{"compound": "HfFeIrAl", "space_group": "F-43m", "method": "PET-OMat-S (machine-learned potential)", "Poisson's ratio (Hill)": 0.280, "polycrystalline P-wave velocity [km/s]": 5.063, "transverse elastic wave velocity in the polycrystal [km/s]": 2.797, "elastic Debye temperature θD [K]": 378.8}
{"compound": "Mo3Rh", "space_group": "Pm-3n", "method": "PET-MAD-S 1.6 (machine-learned potential)", "Poisson's ratio (Hill)": 0.298, "polycrystalline P-wave velocity [km/s]": 5.602, "transverse elastic wave velocity in the polycrystal [km/s]": 3.006, "elastic Debye temperature θD [K]": 403.5}
{"compound": "Pt4CoNi", "space_group": "P4/mmm", "system": "1 + 1 superlattice", "method": "PBEsol", "Poisson's ratio (Hill)": 0.319, "polycrystalline P-wave velocity [km/s]": 4.737, "transverse elastic wave velocity in the polycrystal [km/s]": 2.444, "elastic Debye temperature θD [K]": 341.1}
{"compound": "Cr3Co", "space_group": "Pm-3n, cubic", "method": "MACE-MPA-0 (machine-learned potential)", "Poisson's ratio (Hill)": 0.269, "polycrystalline P-wave velocity [km/s]": 5.858, "transverse elastic wave velocity in the polycrystal [km/s]": 3.295, "elastic Debye temperature θD [K]": 482.8}
{"compound": "rock-salt ZrN", "space_group": "Fm-3m", "method": "vdW-DF3-opt2", "Poisson's ratio (Hill)": 0.254, "polycrystalline P-wave velocity [km/s]": 7.988, "transverse elastic wave velocity in the polycrystal [km/s]": 4.588, "elastic Debye temperature θD [K]": 663.1, "measured": "Poisson's ratio = 0.26, Debye temperature = 515 K (calorimetric)"}
{"compound": "LiIr2Si", "space_group": "Fm-3m, cubic", "method": "PBEsol", "Poisson's ratio (Hill)": 0.268, "polycrystalline P-wave velocity [km/s]": 5.477, "transverse elastic wave velocity in the polycrystal [km/s]": 3.086, "elastic Debye temperature θD [K]": 447.4}
{"compound": "TaNbV4", "space_group": "F-43m", "method": "SevenNet-l3i5 (machine-learned potential)", "Poisson's ratio (Hill)": 0.424, "polycrystalline P-wave velocity [km/s]": 5.284, "transverse elastic wave velocity in the polycrystal [km/s]": 1.922, "elastic Debye temperature θD [K]": 261.8}
{"compound": "Nb3Co", "space_group": "Pm-3n, cubic", "method": "SevenNet-0 (machine-learned potential)", "Poisson's ratio (Hill)": 0.387, "polycrystalline P-wave velocity [km/s]": 5.594, "transverse elastic wave velocity in the polycrystal [km/s]": 2.403, "elastic Debye temperature θD [K]": 318.4}
{"compound": "LiCo2Si", "space_group": "Fm-3m", "method": "PBEsol", "Poisson's ratio (Hill)": 0.228, "polycrystalline P-wave velocity [km/s]": 7.484, "transverse elastic wave velocity in the polycrystal [km/s]": 4.444, "elastic Debye temperature θD [K]": 683.5}
{"compound": "B2 PdAl", "space_group": "Pm-3m", "method": "rev-vdW-DF2", "Poisson's ratio (Hill)": 0.355, "polycrystalline P-wave velocity [km/s]": 5.408, "transverse elastic wave velocity in the polycrystal [km/s]": 2.562, "elastic Debye temperature θD [K]": 352.1}
{"compound": "NbIrSi", "space_group": "F-43m, cubic", "method": "PET-OMat-S (machine-learned potential)", "Poisson's ratio (Hill)": 0.304, "polycrystalline P-wave velocity [km/s]": 5.769, "transverse elastic wave velocity in the polycrystal [km/s]": 3.063, "elastic Debye temperature θD [K]": 391.9}
{"compound": "NaCl-type InAs", "method": "PBEsol", "Poisson's ratio (Hill)": 0.326, "polycrystalline P-wave velocity [km/s]": 3.975, "transverse elastic wave velocity in the polycrystal [km/s]": 2.019, "elastic Debye temperature θD [K]": 238.3, "measured": "InAs (F-43m): Poisson's ratio = 0.3, longitudinal speed of sound = 4.2 km/s, transverse speed of sound = 2.35 km/s; InAs (zinc blende, F-43m): Debye temperature = 247 K"}
{"compound": "Ba2FeRuO6", "space_group": "Fm-3m, cubic", "method": "PET-OMat-S (machine-learned potential)", "Poisson's ratio (Hill)": 0.267, "polycrystalline P-wave velocity [km/s]": 6.141, "transverse elastic wave velocity in the polycrystal [km/s]": 3.465, "elastic Debye temperature θD [K]": 484.8}
{"compound": "C15 TiCr2", "method": "HISS", "Poisson's ratio (Hill)": 0.361, "polycrystalline P-wave velocity [km/s]": 7.250, "transverse elastic wave velocity in the polycrystal [km/s]": 3.380, "elastic Debye temperature θD [K]": 484.3}
{"compound": "purple plague (AuAl2)", "space_group": "Fm-3m", "method": "PBEsol", "Poisson's ratio (Hill)": 0.338, "polycrystalline P-wave velocity [km/s]": 4.713, "transverse elastic wave velocity in the polycrystal [km/s]": 2.332, "elastic Debye temperature θD [K]": 297.3, "measured": "Debye temperature = 192 K (from 197Au recoil-free fraction, Mössbauer recoil-free fraction)"}
{"compound": "CaF2-type PtAl2", "method": "r2SCAN", "Poisson's ratio (Hill)": 0.359, "polycrystalline P-wave velocity [km/s]": 5.016, "transverse elastic wave velocity in the polycrystal [km/s]": 2.354, "elastic Debye temperature θD [K]": 306.1}
{"compound": "Zn2SnGeAs4", "space_group": "Pc, monoclinic", "system": "2/2 SL", "method": "PET-OMAD-S (machine-learned potential)", "Poisson's ratio (Hill)": 0.273, "polycrystalline P-wave velocity [km/s]": 4.376, "transverse elastic wave velocity in the polycrystal [km/s]": 2.445, "elastic Debye temperature θD [K]": 281.8}
{"compound": "RbBaP", "space_group": "F-43m, cubic", "method": "PET-OMat-S (machine-learned potential)", "Poisson's ratio (Hill)": 0.366, "polycrystalline P-wave velocity [km/s]": 3.074, "transverse elastic wave velocity in the polycrystal [km/s]": 1.415, "elastic Debye temperature θD [K]": 138.8}
{"compound": "CdCoNiIn", "space_group": "F-43m, cubic", "method": "PET-OMat-S (machine-learned potential)", "remark": "not the ground state", "Poisson's ratio (Hill)": 0.350}
{"compound": "Hf6PtPd", "space_group": "Pm-3, cubic", "method": "PET-OMat-S (machine-learned potential)", "Poisson's ratio (Hill)": 0.381, "polycrystalline P-wave velocity [km/s]": 3.448, "transverse elastic wave velocity in the polycrystal [km/s]": 1.514, "elastic Debye temperature θD [K]": 187.8}